{"formula": "HfPtTe4", "sg": "P2/m", "xc": "PBE+D3(BJ)", "lattice constant a [Å]": 6.086, "lattice constant b [Å]": 3.995, "lattice constant c [Å]": 6.661, "density [g/cm³]": 9.067, "mean distance to the nearest neighbour [Å]": 2.769, "β of the conventional cell [°]": 91.30}
{"formula": "Fe2Se3O9", "sg": "P63/m", "case": "+3% uniaxial strain along [0001]", "xc": "DFT-r2SCAN", "remark": "not the ground state", "lattice constant a [Å]": 7.853, "lattice constant c [Å]": 7.567, "density [g/cm³]": 4.049, "mean distance to the nearest neighbour [Å]": 1.739, "shortest distance from Se to its first shell of neighbours [Å]": 1.699, "longest distance from Se to its first shell of neighbours [Å]": 1.735, "experiment": "unstrained Fe2Se3O9 (P63/m): a = 7.872, c = 7.326 Å (293 K, diffraction)"}